Rh1 Ru1 (P-3m1), +2% uniaxial strain along [11-20] by r2SCAN → volume 13.8 Å³/atom
In5GaP5As (P3m1) by r2SCAN → volume 25.3 Å³/atom
Cd1 Se2 Zn1 (Amm2) by AM05 → volume 22.3 Å³/atom
C8 Nb1 V7 (P3m1) by PET-OMat-S (machine-learned potential) → volume 10.4 Å³/atom
CsCl-type RhGa by PBEsol → volume 13.6 Å³/atom [expt.: volume = 13.55 Å³/atom (diffraction)]
Y2Sb (P4/nmm) by LDA → volume 26.5 Å³/atom
C5 Ge1 Si10 (P3m1), at 16 GPa by SevenNet-0 (machine-learned potential) → volume 11.6 Å³/atom
YPd5Al4 (P4/mmm), -1.5% uniaxial strain along [100] by HSE06 → volume 15.4 Å³/atom